First-principles data

crystal; symmetry; system; functional; remark; result; observed
tetragonal TaPt2; I4/mmm; (1 1 0) facet, 4.8 Å slab; HSE03+SOC; -; work function 4.82 eV; -
tetragonal NaCd2InS4; I-42m; (1 0 0) facet, 6.0 Å slab; HISS; doubtful: it includes the strain energy of another functional's geometry; surface energy per unit area 0.59 J/m2; -
orthorhombic Nb2V4MoMn; Cmmm; -; SevenNet-0 (machine-learned potential); -; formation energy -0.08 eV/atom; -
SnBiSbTe4; -; 2D sheet; HSE06 hybrid DFT; -; E_vac − E_VBM 5.19 eV; -
hexagonal Sc5Si3; P63/mcm; -; MS1; -; N(E) within ~0.4 eV of EF 0.570 states/eV per atom; -
monoclinic Sc2V2O7; C2/m; (0 1 0) facet, 4.4 Å slab; DFT (PBEsol); -; magnetization M 0.18 μB per atom; -
Ti3Fe; Pm-3n; -; r2SCAN meta-GGA; -; N(E) within ~0.4 eV of EF 1.575 states/eV per atom; -
hexagonal BaCrS3; P63/mmc; (10-10) facet, 17.1 Å slab; DFT (PBEsol); -; work function 4.09 eV; -
FeCo5Ni2; I4/mmm; (100) surface, 8.7 Å film; WC; -; "N(E) within ~0.2 eV of EF 1.320 states/eV per atom; spin polarization ratio near the Fermi energy -75.64 %; largest local magnetic moment (spin contribution) 2.962 μB"; -
orthorhombic Mo2IrRh5; Amm2; neutral Mo-on-Rh antisite (Mo_Rh) (site 2 of 3), 32-atom supercell; HISS; -; N(E) within ~0.4 eV of EF 0.514 states/eV per atom; -
tetragonal Ta5W4Cu; P4/mmm; (1 0 1) facet, 12.6 Å slab; WC; -; work function 3.59 eV; -
orthorhombic MnAu5Cu2; Pbam; -; r2SCAN meta-GGA; -; "unit cell dimension a 5.622 Å; unit-cell edge length b 11.27 Å; c lattice constant 3.997 Å"; -
orthorhombic TiSb2P2; Amm2; -; r2SCAN meta-GGA; -; "transverse acoustic velocity vT in polycrystalline form 2.317 km s⁻¹; Debye characteristic temperature from elastic data 277.9 K"; -
cubic Mg3Gd; Fm-3m; (1 1 0) facet, 7.7 Å slab; HSE06 hybrid DFT; not the ground state; computed bandgap energy 0.00 eV; -
trigonal Mg2B; P-3m1; C on the B site (C_B), 1 in every 18 substituted; r2SCAN meta-GGA; -; N(E) within ~0.4 eV of EF 0.278 states/eV per atom; -
tetragonal HfCrN; P4/nmm; -; PBEsol+SOC; -; N(E) within ~0.2 eV of EF 0.532 states/eV per atom; -
Mg6AuZn; I4/mmm; (100) surface, 11.4 Å film; mBEEF; doubtful: it includes the strain energy of another functional's geometry; surface energy per unit area 0.81 J/m2; -
TaSnSe2; P-6m2; (11-20) surface, 6.8 Å film; r2SCAN meta-GGA; -; N(E) within ~0.2 eV of EF 0.348 states/eV per atom; -
monoclinic La8RuIrPt2; P2/m; neutral Ir-on-Pt antisite (Ir_Pt), 24-site supercell, all Δμ = 0 relative to the elemental phases; HSE06 hybrid DFT; doubtful: it includes the strain energy of another functional's geometry; E_form 0.54 eV; -
YPd2Au8; C2/m; (100) surface, 21.6 Å film; MGGAC; -; work function 4.68 eV; -
trigonal Mn2SnF6; P-31m; -; DFT-LDA; -; largest local magnetic moment (spin contribution) 4.846 μB; -
rock-salt CrN; -; -; CHGNet 0.3.0 (machine-learned potential); not the ground state; volume 9.0 Å^3/atom; volume 8.92 Å³/atom (diffraction)
trigonal Nb4RuRhAl6; P-3m1; -; PET-MAD-S 1.6 (machine-learned potential); -; volume 15.4 Å^3/atom; -
tetragonal RbAgI2; I-4m2; (1 0 0) facet, 9.0 Å slab; HSE06 hybrid DFT; -; "average nearest-neighbor distance ⟨dNN⟩ 3.034 Å; distance between the top and bottom atomic planes of the slab 9.648 Å; minimum distance between any two atoms 2.767 Å"; -
hexagonal ScPd2Zn3; P6/mmm; -; PET-MAD-S 1.6 (machine-learned potential); -; "Hill shear modulus 45.89 GPa; Young's modulus (Voigt–Reuss–Hill average) 120.5 GPa; C11 156.0 GPa; C12 73.79 GPa; C13 76.38 GPa; C33 211.9 GPa"; -
TiAl3-type Pd3In; -; Cd on the In site (Cd_In), 1 in every 8 substituted; DFT (PBEsol); -; N(E) within ~0.4 eV of EF 0.629 states/eV per atom; -
monoclinic BiNbO4; C2/c; (0 1 0) facet, 11.2 Å slab; r2SCAN meta-GGA; -; computed min. direct gap 3.181 eV; BiNbO4 (P-1): optical gap 3.36 eV (at an unstated temperature, by diffuse reflectance, on a polycrystal)
trigonal Sr3Pd6Bi2Sb; P-3m1; neutral vacancy on the Pd sublattice (V_Pd), 36-site supercell, all Δμ = 0 relative to the elemental phases; r2SCAN meta-GGA; -; E_form 0.78 eV; -
orthorhombic Ta4Ga2N; Pbam; -; r2SCAN meta-GGA; -; formation energy -0.54 eV/atom; -
triclinic Ga7N2P2As3; P1; O on the N site (O_N) (site 2 of 2), 1 in every 4 substituted; r2SCAN meta-GGA; -; "unit cell dimension a 3.843 Å; unit-cell edge length b 6.438 Å; c lattice constant 11.10 Å; volumetric strain based on volume per atom 2.126 %"; -
triclinic BaAs2Te2Se6; P-1; -; DFT (PBEsol); -; volume 29.3 Å^3/atom; -
monoclinic AuAg4In; C2/m; (1 0 0) facet, 4.3 Å slab; HSE06 hybrid DFT; doubtful: it includes the strain energy of another functional's geometry; surface energy per unit area 0.86 J/m2; -